How well do first-principles methods describe perovskite NaNiF3?

Static dielectric constant
- calculated, r²SCAN+U and HSE06: 6.11
- measured: 7.9 (single crystal, along b, 295 K, capacitance at 100 kHz)